{"compound": "LaIrNiAs2(100)", "space_group": "P4/nmm", "system": "8.7-Å-thick slab", "method": "DFT-PBE", "work function Φ [eV]": 4.01}
{"compound": "BAs", "system": "neutral B vacancy in a sheet, 32-atom cell", "method": "RPBE+D3", "remark": "doubtful", "work function Φ [eV]": 4.97}
{"compound": "AlSb (aluminum antimonide)", "space_group": "I-4m2", "system": "(100) face, 13.7-Å-thick slab", "method": "DFT-PBE", "work function Φ [eV]": 4.11, "experiment": "AlSb (zincblende, F-43m): work function 4.86 eV"}
{"compound": "HfTaSe4", "system": "atomically thin sheet", "method": "DFT (LDA)", "work function Φ [eV]": 5.11}
{"compound": "Mo2CoS4(100)", "space_group": "C2/m", "system": "11.0-Å-thick slab", "method": "DFT-PBE", "work function Φ [eV]": 3.79}
{"compound": "MnGaGe(100)", "space_group": "P4/nmm", "system": "7.9-Å-thick slab", "method": "DFT-PBE", "work function Φ [eV]": 4.53}
{"compound": "ordered Hf0.75Zr0.25N(100)", "space_group": "Imm2", "system": "6.3-Å-thick slab", "method": "DFT (r2SCAN)", "work function Φ [eV]": 4.02}
{"compound": "TiMo3S6Se2", "space_group": "Cm", "system": "atomically thin sheet, 2L", "method": "DFT (LDA)", "remark": "doubtful", "work function Φ [eV]": 5.92}
{"compound": "LuLa", "system": "thin (11-20)-oriented layer, approximately 11 Å thick, with Ca on the outermost La sites", "method": "DFT-PBEsol", "work function Φ [eV]": 2.84}
{"compound": "MoReSe3S", "system": "sheet", "method": "DFT-PBE", "work function Φ [eV]": 4.30}
{"compound": "Ti2NbN3(001)", "space_group": "I4/mmm", "system": "19.2-Å-thick slab", "method": "r2SCAN+rVV10", "work function Φ [eV]": 3.16}
{"compound": "LiGaGe(11-20)", "space_group": "P63mc", "system": "8.4-Å-thick slab", "method": "SCAN", "remark": "doubtful", "work function Φ [eV]": 3.80}
{"compound": "orthorhombic PdSe2", "space_group": "Pbca", "system": "(100) surface, 15.8 Å film", "method": "DFT-PBE", "work function Φ [eV]": 4.91, "experiment": "PdSe2 (puckered pentagonal layered, Pbca): work function 4.88 eV (film, 20 layers, Kelvin probe force microscopy)"}
{"compound": "LiPt", "system": "thin (11-20)-oriented layer, approximately 8 Å thick, with Au on the outermost Li sites", "method": "DFT (LDA)", "work function Φ [eV]": 5.14}
{"compound": "SrCaPBr", "system": "thin (110)-oriented layer, slab thickness of about 9 Å, indexed in the ordered cell, Ca atoms nearest the surface replaced with Mg", "method": "DFT (r2SCAN)", "work function Φ [eV]": 3.78}
{"compound": "ZrTa2C3(001)", "space_group": "Immm", "system": "19.3-Å-thick slab", "method": "optB86b-vdW", "work function Φ [eV]": 4.50}